GeSc2Se2Te2 in I-4m2, biaxially strained by -0.8% in the (001) plane by PBEsol => strain normal to the (001) plane 0.151 %
hexagonal perovskite LaBa3Ru2O9 by PBE => density of states within about 0.4 eV of the Fermi level 0.364 states/eV per atom, spin polarisation near the Fermi level -46.11 %, largest spin moment on one atom 0.735 μB; vs measured: ordered moment = 1.3 μB (6-layer polytype, for Ru, 1.5 K, neutron powder diffraction)
gallium aluminum nitride (GaAlN2) in P3m1, uniaxial [0001] strain of +2% by GW (G₀W₀@PBE) => computed smallest direct gap 3.927 eV
scandium cobalt germanide (Sc3Co2Ge3) in Cmcm, biaxially strained by -2% in the (001) plane by optB86b-vdW => computed band gap 0.0 eV
AgCl in P63/mmc by PBEsol (remark: doubtful: it includes the strain energy of another functional's geometry) => formation energy -0.4 eV per atom; vs measured: AgCl (Fm-3m): formation enthalpy = -127 kJ/mol, or -0.6581 eV/atom (298.15 K)
titanium iridium oxide (TiIrO4) in Cmmm, uniaxial [001] strain of -1% by TPSS => density of states within about 0.2 eV of the Fermi level 0.364 states/eV per atom
Ge2Bi2Te5 in R3m, -1.5% uniaxial strain along [1-100] by rev-vdW-DF2 => energy relative to the unstrained cell 1.237 meV/atom, uniaxial stress, positive in tension -0.808 GPa
TiPt3Si3Ge in Pm, uniaxial [010] strain of -2% by PBEsol => longest distance from Ti to its first shell of neighbours 2.976 Å, mean transverse strain 0.725 %
normal spinel Mg2SnO4 in Fd-3m, at 5 GPa by PBEsol => static dielectric constant 9; vs measured: Mg2SnO4 (alloy, Fd-3m) at ambient pressure: static permittivity = 7.6 (microwave cavity)
AlB3N4 in Imm2 by r2SCAN+D3(BJ) => lattice constant a 2.629 Å, lattice constant b 13.44 Å, lattice constant c 4.685 Å, density 2.317 g/cm³, mean distance to the nearest neighbour 1.494 Å, shortest distance from Al to its first shell of neighbours 1.650 Å
scandium indium aluminum oxide (Sc2InAlO6) in R3 by MACE-MPA-0 (machine-learned potential) => bulk modulus 174 GPa
magnesium zinc oxide (MgZn2O3) in Cm, biaxially strained by +3.6% in the (100) plane by LDA => electron effective mass 0.22 electron masses
SrSi in Cmcm by PBEsol => formation energy -0.5 eV per atom; vs measured: formation enthalpy = -103.4 kJ/mol, or -0.5358 eV/atom (powder, 298 K, Knudsen effusion mass spectrometry and weight loss)
Zn2GaAl3O8 in Cm, +2.4% biaxial strain in the (100) plane by SevenNet-0 (machine-learned potential) => energy relative to the unstrained cell 12.06 meV/atom, mean in-plane stress, positive in tension 7.381 GPa
lithium beryllium arsenide (LiBeAs) in P4/nmm by PBEsol+D3(BJ) => volume 14 Å³ per atom; vs measured: volume = 14.57 Å³/atom (diffraction)
TaSiC2 in P3m1, biaxially strained by +2.25% in the (0001) plane by PBE => volume 13 Å³ per atom
indium gallium aluminum nitride (InGaAl2N4) in P-42m by RPBE => volume 12 Å³ per atom
In2GaAlS6 in P-6m2, at 1 GPa by PBE => hole mass (harmonic mean over directions) 0.816 m_e
molybdic oxide, sheet, biaxial in-plane strain ε = +2% by HSE06@PBE => electron affinity 5.9 eV
Sn7Si3 in Imm2 by vdW-DF => volume 28 Å³ per atom
zirconium titanium tantalum nitride (ZrTi2Ta2N5) in R3m by PBEsol => density of states within about 0.2 eV of the Fermi level 0.410 states/eV per atom
yttrium lutetium aluminum oxide (YLuAl2O6) in P-3m1 by RPBE => computed band gap 3.5 eV
titanium chromium carbide (TiCrC2) in R-3m, ε_biax = +1.5% in the (11-20) plane, all other strains zero by PBEsol => density of states within about 0.2 eV of the Fermi level 0.492 states/eV per atom, mean Fermi velocity 2.788 10⁵ m/s, mean in-plane stress, positive in tension 10.49 GPa
scandium indium oxide (ScIn3O6) in R3, biaxially strained by +1.5% in the (0001) plane by PBEsol => energy relative to the unstrained cell 5.204 meV/atom, mean in-plane stress, positive in tension 4.612 GPa